compound  space group  system  experiment  functional  remark  result
AlCuNi(110) surface  I4mm  6.2 Å slab  -  r2SCAN meta-GGA  -  DOS within ~0.2 eV of E_F 0.401 states/eV per atom
HfTi2CN2  I4/mmm  Pb dopant on a Ti site, on 1 of 10 sublattice sites  -  r2SCAN meta-GGA  -  DOS within ~0.4 eV of E_F 0.349 states/eV per atom
WMoSe2Te2  P3m1  neutral Mo-on-W antisite (site 1 of 2), 36-atom cell  -  DFT-LDA  -  calculated widest DOS gap near the Fermi level E_F 0.517 eV; calculated energy gap between occupied and unoccupied states 0.517 eV
ZnMg2O3  P2/m  Li dopant on a Zn site, on 1 of 8 sublattice sites  -  HSE06 hybrid DFT  -  calculated widest DOS gap near the Fermi level E_F 4.511 eV; calculated energy gap between occupied and unoccupied states 0.000 eV; total magnetic moment per cell 1 μ_B; maximum local spin moment 0.150 μ_B
SnSb2S2Te2  -  neutral Sb vacancy (next to 3 S and 3 Te) in a sheet, under -0.5% of biaxial strain in its plane, 28-atom cell  -  optB86b-vdW  doubtful: the moment doesn't fit the electron count, so bands are partly filled on this k-mesh  total magnetic moment per cell 0.555 μ_B; maximum local spin moment 0.038 μ_B
Te5Se  C2  -  -  DFT (PBE)  -  a 13.85 Å; length of lattice vector b 4.547 Å; lattice parameter c 7.701 Å; volumetric mass density 5.860 g/cm3; nearest-neighbor distance averaged over all atoms 2.776 Å; conventional unit-cell parameter β 123.1 °
α-SnO  P4/nmm  two-dimensional structure, layer count 5  SnO (P4/nmm): optical gap = 4.2 eV (nanostructure, 1 layer, electron energy-loss onset)  r2SCAN+rVV10  -  calculated E_g 0.4 eV
GaScY2N4  R-3m  -  -  MACE-MPA-0 (machine-learned potential)  -  ΔE_f -1.3 eV atom⁻¹
RuGe(110) surface  Pm-3m  10.6 Å slab  -  DFT (PBEsol)  -  nearest-neighbor distance averaged over all atoms 2.544 Å; distance between the top and bottom atomic planes of the slab 8.704 Å; minimum interatomic distance 2.488 Å
CuCdSeSO8  Cm  -  -  DFT-LDA  -  net magnetization 0.1 μ_B/atom
CuZnCd2Ge2O8  Pm  -  -  MACE-MPA-0 (machine-learned potential)  -  V/N 12 A^3/atom
ferroelectric LiNbO3  R3c  neutral Nb-on-Li antisite, 40-atom cell, from the pure elements  -  MACE-MPA-0 (machine-learned potential)  -  E_f 0.7 eV
BiZnCaF(100) surface  P4/nmm  4.2 Å slab  -  DFT-LDA  -  electron affinity χ 3.1 eV
LaPd2As2  I4/mmm  (100) surface, 4.3 Å film  -  r2SCAN meta-GGA  -  vacuum work function 4.6 eV
Ni2GeSi(010) surface  Pmn21  15.7 Å slab  -  DFT (PBEsol)  -  DOS within ~0.2 eV of E_F 0.424 states/eV per atom
alpha-Ti  P63/mmc  (11-20) surface, 5.8 Å film  Ti (P63/mmc): mean surface energy = 1.7 J/m²  DFT-LDA  -  surface energy 2.4 J/m²